Computed values

wolframite InNbO4 was studied in HSE12s+SOC, where its mean atomic volume equals 12 Å3/atom. When it is measured, the volume is 11.96 Å³/atom (diffraction).

BaHfN2 in I-42d was studied in HSE06, where its mean atomic volume equals 19 Å3/atom.

1T-VS2 in P-3m1 (+3.38% shear strain between [11-20] and [0001]) was studied in PBEsol+SOC, where its density of states N(E) averaged over approximately EF ± 0.2 eV equals 0.621 states/eV per atom, its maximum site-projected spin moment equals 0.538 μ_B and its largest absolute orbital contribution to an atom's magnetic moment equals 0.006 μ_B.

Within r2SCAN, TiFe in Cmmm (at the lattice parameters of MnFe) (remark: doubtful: it relaxed to a cell whose proportions differ from the given one's by over 8%) is found to have a magnetic moment of 0.5 μB per atom.

AgCuSb in F-43m (-4.5% equibiaxial strain in (001), other strain components zero) was studied in r2SCAN, where its mean NN distance equals 2.587 Å, its shortest bond length from Sb to its first coordination sphere equals 2.587 Å and its longest center-to-vertex distance in the Sb coordination polyhedron equals 2.587 Å.

Within optB88-vdW, 3R-NbS2 (under biaxial strain of +0.5% in the (0001) plane) is found to have a mean atomic volume of 20 Å3/atom.

Within HSE06, Mg2CdHg4S7 in R3m (under biaxial strain of +1% in the (0001) plane) is found to have a mean atomic volume of 25 Å3/atom.

In2Se5 in I4/m was studied in HLE16, where its ε∞ (isotropic average) equals 7.842 and its long-wavelength refractive index n∞ averaged over polarisation directions equals 2.800.

Within MACE-MPA-0 (machine-learned potential), ZrTiNi2Cu2In2 in P-4m2 is found to have a mean atomic volume of 16 Å3/atom.

WAl in P4/nmm was studied in sX-LDA, where its density of states N(E) averaged over approximately EF ± 0.2 eV equals 0.361 states/eV per atom and its Fermi-surface average of vF equals 5.938 10⁵ m/s.

Within r2SCAN, ZrTi2O6 in Cm (2.5 GPa) is found to have a lowest Γ-point phonon frequency excluding acoustic modes (imaginary reported as negative) of 108.2 cm^-1, an ε∞ (isotropic average) of 5.396 and a long-wavelength refractive index n∞ averaged over polarisation directions of 2.323.

BaVSbO6 in P312 was studied in r2SCAN+D3(BJ), where its lowest Γ-point phonon frequency excluding acoustic modes (imaginary reported as negative) equals 45.16 cm^-1, its ε∞ (isotropic average) equals 4.328 and its long-wavelength refractive index n∞ averaged over polarisation directions equals 2.080.

Within BEEF-vdW, CuGa3As2Te2 in P-4m2 is found to have a lowest Γ-point phonon frequency excluding acoustic modes (imaginary reported as negative) of 38.71 cm^-1.

Within r2SCAN, SrCaBiSbO6 in R3 (remark: doubtful: the cell and its end members may not have kept one structure) is found to have an E_mix (ref. Ca2BiSbO6 and Sr2BiSbO6, both R3) of 11.74 meV/atom.

Within r2SCAN, AgSnGaF6 in P312 (-1% biaxial strain in the (11-20) plane) is found to have an energy difference ΔE with respect to the unstrained lattice of -0.298 meV/atom and an average in-plane stress (σxx + σyy)/2 (tensile > 0) of 0.220 GPa.

Within r2SCAN, Y3TaS7 in Cmcm (remark: without LO-TO splitting) is found to have a maximum zone-center phonon frequency (no LO-TO splitting) of 475 cm^-1.

Within PBEsol, TiSiP2 in Pm is found to have an average distance from the Ti site to its 9 nearest neighbors of 2.616 Å.

Within DD-RSH-CAM, YGa3N4 in R3m is found to have a calculated bandgap energy of 2.8 eV.

Within HSE06, AgZnInS3 in Cm is found to have a mean atomic volume of 23 Å3/atom.

Within HSE06, CuScSn in P63mc (at the lattice parameters of CuTiSn) is found to have a lowest Γ-point phonon frequency excluding acoustic modes (imaginary reported as negative) of 111.3 cm^-1.

BaTiV2O8 in C2/m was studied in PBEsol, where its direction-averaged hole mass mh (harmonic mean) equals 2.194 m₀, its GH equals 28.81 GPa, its Young's modulus E in the Hill approximation equals 73.31 GPa, its Poisson's ratio νH in the Hill approximation equals 0.273 and its polycrystalline longitudinal elastic wave velocity vl equals 4.940 km s⁻¹.

Rb2AgCl7 in I4/mmm was studied in PET-MAD-S 1.6+D3(BJ) (machine-learned potential), where its maximum phonon frequency at Γ (simulation cell) equals 382.1 cm^-1.

Within rVV10, Zn2MoWS8 in P2 is found to have a mean atomic volume of 21 Å3/atom.

Within optB88-vdW, SrCuGaN in P4/nmm is found to have a mean atomic volume of 18 Å3/atom.

YInSc2Al2N6 in Cm (+3% [001]/[010] shear strain) was studied in PBEsol, where its calculated bandgap energy equals 1.0 eV.

V2Si in I4/mcm was studied in r2SCAN+SOC, where its density of states N(E) averaged over approximately EF ± 0.2 eV equals 1.016 states/eV per atom.

PdSe2 in P21/c (under biaxial strain of +2% in the (001) plane) was studied in LDA, where its mean atomic volume equals 20 Å3/atom. Experimentally, unstrained PdSe2 (Pbca) has a volume of 21.20 Å³/atom (diffraction).

Within r2SCAN, Ca2Zn in I4/mcm is found to have a mean atomic volume of 31 Å3/atom.

Y2CrN in C2/m was studied in PBEsol, where its density of states N(E) averaged over approximately EF ± 0.4 eV equals 0.795 states/eV per atom, its near-EF spin polarization equals -3.50 %, its maximum phonon frequency at Γ (simulation cell) equals 411.1 cm^-1 and its maximum site-projected spin moment equals 3.549 μ_B.

Within PBEsol, Y2Pt3AuAl2 in P3m1 is found to have a density of states N(E) averaged over approximately EF ± 0.2 eV of 0.537 states/eV per atom, a GH of 48.12 GPa, a Young's modulus E in the Hill approximation of 129.1 GPa, a stiffness matrix element C11 of 207.2 GPa, a stiffness matrix element C12 of 129.0 GPa and a stiffness matrix element C13 of 92.14 GPa.

Within PBEsol, In4BAs4Sb in R3m is found to have a lowest Γ-point phonon frequency excluding acoustic modes (imaginary reported as negative) of 26.37 cm^-1.

Within HLE16, NaH3N3C3O3Cl in R3m (under biaxial strain of -2.25% in the (0001) plane) is found to have a calculated bandgap energy of 4.9 eV.